{"formula": "Bi2KO6Sc", "sg": "R3", "case": "38% unlike-species pairs, R3 ordering", "xc": "PBEsol", "formation energy [eV/atom]": -1.77}
{"formula": "ordered NbGa0.5Al1.5", "sg": "R-3m", "xc": "HSE03", "lowest optical phonon at the zone centre (negative if imaginary) [cm⁻¹]": 91.72}
{"formula": "CClLaN2", "sg": "P2_1/m", "xc": "PBEsol", "shortest distance from Cl to its first shell of neighbours [Å]": 3.007, "longest distance from Cl to its first shell of neighbours [Å]": 3.430}
{"formula": "Cu2CdSnTe4", "sg": "I-42m", "xc": "r2SCAN", "formation energy [eV/atom]": -0.28}
{"formula": "C6H4Br2O2S", "sg": "Pc", "case": "+2% biaxial strain in the (001) plane, other dimensions held", "xc": "rVV10", "calculated smallest direct gap [eV]": 2.768}
{"formula": "AgINi2O6", "sg": "R3", "xc": "vdW-DF2", "remark": "not the ground state", "largest spin moment on one atom [μB]": 1.526}
{"formula": "CaZnOTe", "sg": "P63mc", "xc": "TM", "hole mass (harmonic mean over directions) [m_e]": 0.325}
{"formula": "Ge2N4Si", "sg": "I-42d", "case": "-1% uniaxial deformation along [001]", "xc": "r2SCAN", "onset of strong absorption (10 per μm) [eV]": 4.972, "reflectance at 589 nm [%]": 15.07, "refractive index at 589 nm": 2.269, "extinction coefficient at 589 nm": 0.000, "refractive index at 193 nm": 2.778, "extinction coefficient at 193 nm": 0.783}
{"formula": "KTl3I4", "sg": "Cmmm", "xc": "LDA", "bulk modulus [GPa]": 21}
{"formula": "C5Cr4Ti", "sg": "R-3m", "xc": "PET-OMat-S (machine-learned potential)", "bulk modulus [GPa]": 267}
{"formula": "CoPdPt2Si4", "sg": "Pm", "xc": "PBEsol", "mean distance from the Co site to its 10 nearest neighbours [Å]": 2.539}
{"formula": "Nb2S5", "sg": "Pmma", "xc": "PBEsol", "volume [Å³/atom]": 22.0}
{"formula": "AsLiSSe", "sg": "Cm", "case": "(100)-plane biaxial strain: +1%, cell clamped out of plane", "xc": "r2SCAN", "hole mass (harmonic mean over directions) [m_e]": 0.352, "median energy of the optical transitions [eV]": 1.381}
{"formula": "Cu5Ir", "sg": "P4/mmm", "xc": "r2SCAN+rVV10", "remark": "doubtful: it includes the strain energy of another functional's geometry", "formation energy [eV/atom]": 0.08}
{"formula": "AgCu5Ni2", "sg": "C2/m", "case": "-1% isotropic strain within the (010) plane", "xc": "PET-OMat-S (machine-learned potential)", "volume [Å³/atom]": 12.1}
{"formula": "Cu3Pt", "sg": "Pm-3m", "case": "(110)-plane biaxial strain: +2%, cell clamped out of plane", "xc": "LDA", "remark": "doubtful", "mean Fermi velocity [10⁵ m/s]": 5.225}
{"formula": "S2Se4SnV2", "sg": "C2/m", "xc": "vdW-DF3-opt1", "calculated band gap [eV]": 0.00}
{"formula": "GaHNaP", "sg": "P6_3mc", "xc": "PBEsol", "volume [Å³/atom]": 16.9}
{"formula": "Al3CoCuHf3Pd", "sg": "P-6", "xc": "PBEsol", "density of states within about 0.2 eV of the Fermi level [states/eV per atom]": 0.380}
{"formula": "C7Si5Ti2", "sg": "R3m", "xc": "PET-OMat-S (machine-learned potential)", "formation energy [eV/atom]": -0.15}
{"formula": "AsPbPd5", "sg": "P4/mmm", "case": "-0.8% isotropic strain within the (001) plane", "xc": "r2SCAN", "lattice constant a [Å]": 4.010, "lattice constant c [Å]": 7.279, "density [g/cm³]": 11.55, "mean distance to the nearest neighbour [Å]": 2.595, "shortest distance from As to its first shell of neighbours [Å]": 2.499, "longest distance from As to its first shell of neighbours [Å]": 2.499}
{"formula": "PtCo2Pd", "sg": "P3m1", "xc": "HSE06", "calculated band gap [eV]": 0.00}
{"formula": "CaGaInTe4", "sg": "I-4", "xc": "r2SCAN", "remark": "doubtful: it includes the strain energy of another functional's geometry", "formation energy [eV/atom]": -0.77}
{"formula": "Cd2HgMgTe4", "sg": "P3m1", "xc": "TM", "electron effective mass [m_e]": 0.07}
{"formula": "orthorhombic silicon(IV) sulfide", "case": "-3% isotropic strain within the (010) plane", "xc": "r2SCAN+D3(BJ)", "volume [Å³/atom]": 23.4, "measured": "unstrained SiS2 (Ibam): volume 24.96 Å³/atom (diffraction)"}
{"formula": "BeMg4Se5", "sg": "I-4", "xc": "r2SCAN", "volume [Å³/atom]": 24.1}
{"formula": "Al2Ba3GaIr3Sr3", "sg": "Cm", "case": "+1.6% uniaxial deformation along [010]", "xc": "HSEsol", "volume [Å³/atom]": 34.2}
{"formula": "CdLi2Te2", "sg": "P2_1/m", "xc": "LDA", "electron effective mass [m_e]": 0.30}
{"formula": "BaO8TiV2", "sg": "P-3m1", "xc": "r2SCAN", "formation energy [eV/atom]": -3.01}
{"formula": "C4H5BrClN3", "sg": "P-1", "case": "+1.5% isotropic strain within the (001) plane", "xc": "r2SCAN+D3(BJ)", "volume [Å³/atom]": 12.0, "measured": "unstrained C4H5BrClN3 (P-1): volume 11.97 Å³/atom (158 K, diffraction)"}
{"formula": "CrTa2", "sg": "I4/mmm", "case": "+1% uniaxial deformation along [110]", "xc": "v2-sregTM", "density of states within about 0.2 eV of the Fermi level [states/eV per atom]": 1.144, "mean Fermi velocity [10⁵ m/s]": 3.728}
{"formula": "ordered In0.5Al0.5Ni", "sg": "P4/mmm", "xc": "SevenNet-l3i5 (machine-learned potential)", "remark": "without LO-TO splitting", "highest zone-center phonon [cm-1]": 250}